First-principles data

Compound, Space group, experiment, Functional, Result
I5KPb2, "I4/mcm, #140", -, r2SCAN+rVV10, magnetic moment 0.0 Bohr magnetons per atom
MnRu4SnV4, "R-3m, #166", -, DFT-r2SCAN, B_0 168 GPa
Cs3MnO4, "I-42m, #121", -, r2SCAN+U, atomic volume 24 Å3/atom
H4Na2Pt, "I4/mmm, #139", -, "G0W0 from r2SCAN, before the exciton", calculated G0W0 band gap without excitonic effects 4.45 eV
Na3O4Sb, "P2/c, #13", -, DFT-PBE, magnetic moment 0.0 Bohr magnetons per atom
GeLa4Sn9, "Amm2, #38", -, DFT-r2SCAN, crystal density 7.18 g cm⁻³; E_hull (compound itself excluded from the hull) 20 meV/atom; energy of cohesion 4.12 eV/atom; Fermi-level density of states 0.37 per eV per atom
CeNi2, "Fd-3m, #227", volume 15.87 Å³/atom (diffraction), DFT-r2SCAN, atomic volume 15 Å3/atom
CrNiO8Pr2Sr2, "Amm2, #38", -, r2SCAN+U, atomic volume 13 Å3/atom
Ca2La2Li2Te5, "Imm2, #44", -, DFT-PBE, formation energy per atom -1.4 eV/atom
Cl4CoF2Rb2, "I4/mmm, #139", -, r2SCAN+rVV10, crystal density 3.25 g cm⁻³; E_hull (compound itself excluded from the hull) 50 meV/atom; energy of cohesion 3.36 eV/atom
KHCO3, "P-1, #2", -, r2SCAN+rVV10, magnetic moment 0.0 Bohr magnetons per atom
O2SSc2, "P63/mmc, #194", -, DFT-HSE06, calculated direct band gap 3.79 eV
K2MnVF6, Fm-3m, -, DFT-r2SCAN, formation energy per atom -3.0 eV/atom
B3Os4W3, "P63mc, #186", -, DFT-r2SCAN, crystal density 18.46 g cm⁻³; E_hull (compound itself excluded from the hull) 87 meV/atom; energy of cohesion 7.64 eV/atom; Fermi-level density of states 0.48 per eV per atom
FFeO3Sr2, "P4/nmm, #129", -, DFT-PBE, crystal density 4.97 g cm⁻³; E_hull (compound itself excluded from the hull) 15 meV/atom; energy of cohesion 5.22 eV/atom
CuKO, "I4/mmm, #139", -, DFT-r2SCAN, calculated band-gap energy 1.6 eV